DFT results

Task: estimate the DFT (PBEsol) result for Y2C (R-3m) (-3% biaxial strain in the (0001) plane).
Answer: unit cell dimension a 3.455 Å, c-axis length 18.50 Å, mass per unit volume 4.945 g/cm3, average nearest-neighbor distance 2.412 Å, d_min(Y–first shell) 2.412 Å and largest Y–ligand distance in the first coordination shell 2.412 Å
Measurements on unstrained Y2C (R-3m) find a = 3.625, c = 17.964 Å (diffraction).

Task: estimate the DFT (PBEsol) result for rock-salt TiN (Fm-3m).
Answer: unit cell dimension a 4.205 Å, mass per unit volume 5.529 g/cm3, average nearest-neighbor distance 2.102 Å and average distance between N and its 6 nearest neighbours 2.102 Å
When it is measured, a = 4.22 Å and the density is 5.4 g/cm³ (cubic, 293 K).

Q: What does DFT (PBEsol) give for Al₂Ge₂La (P-3m1) (-1% uniaxial strain along [0001])?
A: The unit cell dimension a is 4.297 Å, the c-axis length is 6.862 Å, the mass per unit volume is 5.117 g/cm3, the average nearest-neighbor distance is 2.660 Å, the d_min(La–first shell) is 3.089 Å and the largest La–ligand distance in the first coordination shell is 3.089 Å.
As measured, unstrained Al2Ge2La (P-3m1) has a = 4.297, c = 7.013 Å (diffraction).

Q: What does DFT (PBEsol) give for ScAlN2 (P-4m2)?
A: The unit cell dimension a is 3.254 Å, the c-axis length is 4.649 Å, the mass per unit volume is 3.372 g/cm3, the average nearest-neighbor distance is 1.967 Å, the d_min(Al–first shell) is 1.933 Å and the largest Al–ligand distance in the first coordination shell is 1.933 Å.

Q: What does DFT (PBEsol) give for 4H hexagonal Ag (at 5 GPa)?
A: The unit cell dimension a is 2.835 Å, the c-axis length is 9.232 Å, the mass per unit volume is 11.15 g/cm3, the average nearest-neighbor distance is 2.829 Å, the d_min(Ag–first shell) is 2.829 Å and the largest Ag–ligand distance in the first coordination shell is 2.835 Å.
Experimentally, Ag (P63/mmc) at ambient pressure has a = 2.886, c = 10 Å (diffraction). Experimentally, Ag (phase not stated) at ambient pressure has a density of 10.5 g/cm³ (293 K, cubic).

Q: What does DFT (PBEsol) give for NiAs-type CuSn?
A: The unit cell dimension a is 4.122 Å, the c-axis length is 4.972 Å, the mass per unit volume is 8.272 g/cm3, the average nearest-neighbor distance is 2.586 Å, the d_min(Sn–first shell) is 2.685 Å and the largest Sn–ligand distance in the first coordination shell is 2.685 Å.
When it is measured, a = 4.198, c = 5.096 Å (NiAs type).

Task: estimate the DFT (PBEsol) result for C₂SiTi (P-4m2).
Answer: unit cell dimension a 3.177 Å, c-axis length 4.607 Å, mass per unit volume 3.570 g/cm3, average nearest-neighbor distance 1.936 Å, d_min(C–first shell) 1.909 Å and largest C–ligand distance in the first coordination shell 2.018 Å

Task: estimate the DFT (PBEsol) result for rocksalt BrCs (Fm-3m).
Answer: unit cell dimension a 7.188 Å, mass per unit volume 3.806 g/cm3, average nearest-neighbor distance 3.594 Å and average distance between Cs and its 6 nearest neighbours 3.594 Å
In the lab, it shows a = 7.23 Å (β, rock-salt). In the lab, BrCs (phase not stated) shows a density of 4.44 g/cm³ (cubic).

Task: estimate the DFT (PBEsol) result for rocksalt CZr (Fm-3m).
Answer: unit cell dimension a 4.671 Å, mass per unit volume 6.726 g/cm3, average nearest-neighbor distance 2.336 Å and average distance between Zr and its 6 nearest neighbours 2.336 Å
Measurements on CZr (Fm-3m) find a = 4.68 Å (fcc) and a density of 6.63 g/cm³ (298 K).

Q: What does DFT (PBEsol) give for AlB2-type TiB2 (P6/mmm)?
A: The unit cell dimension a is 3.017 Å, the c-axis length is 3.186 Å, the mass per unit volume is 4.593 g/cm3, the average nearest-neighbor distance is 1.948 Å and the average distance between Ti and its 12 nearest neighbours is 2.361 Å.
Experimentally, it has a = 3.03 Å (hexagonal) and a density of 4.5 g/cm³ (hexagonal, hP3).

Q: What does DFT (PBEsol) give for ordered Ga₀.₂₅Al₀.₇₅N (P-4m2) (+2% uniaxial strain along [001])?
A: The unit cell dimension a is 3.098 Å, the c-axis length is 8.971 Å, the mass per unit volume is 3.986 g/cm3, the average nearest-neighbor distance is 1.905 Å, the d_min(Al–first shell) is 1.896 Å and the largest Al–ligand distance in the first coordination shell is 1.904 Å.

Task: estimate the DFT (PBEsol) result for Bi₂ClO₄Y (P4/mmm).
Answer: unit cell dimension a 3.845 Å, c-axis length 8.830 Å, mass per unit volume 7.713 g/cm3 and average nearest-neighbor distance 2.381 Å
When it is measured, a = 3.849, c = 8.885 Å (powder X-ray diffraction).

Q: What does DFT (PBEsol) give for Be₂MgN₂ (P-3m1) (-1% uniaxial strain along [0001])?
A: The unit cell dimension a is 2.953 Å, the c-axis length is 5.030 Å, the mass per unit volume is 3.074 g/cm3, the average nearest-neighbor distance is 1.857 Å, the d_min(Be–first shell) is 1.771 Å and the largest Be–ligand distance in the first coordination shell is 1.775 Å.
Experiment gives unstrained Be2MgN2 (P-3m1) a = 2.955, c = 5.088 Å (diffraction).

Task: estimate the DFT (PBEsol) result for AlB₂N₂P (I-4m2) (+1.2% biaxial strain in the (001) plane).
Answer: unit cell dimension a 3.005 Å, c-axis length 12.56 Å, mass per unit volume 3.151 g/cm3, average nearest-neighbor distance 1.778 Å, d_min(Al–first shell) 1.871 Å and largest Al–ligand distance in the first coordination shell 1.871 Å

Task: estimate the DFT (PBEsol) result for Lu (P6₃/mmc) (at 2 GPa).
Answer: unit cell dimension a 3.405 Å, c-axis length 5.280 Å, mass per unit volume 10.96 g/cm3, average nearest-neighbor distance 3.292 Å, d_min(Lu–first shell) 3.292 Å and largest Lu–ligand distance in the first coordination shell 3.405 Å
Experiment gives Lu (hcp, P63/mmc) at ambient pressure a = 3.505, c = 5.549 Å (297 K) and a density of 9800 kg/m³.

Task: estimate the DFT (PBEsol) result for CHfN₂Nb₂ (P-3m1).
Answer: unit cell dimension a 3.152 Å, c-axis length 7.682 Å, mass per unit volume 10.16 g/cm3 and average nearest-neighbor distance 2.204 Å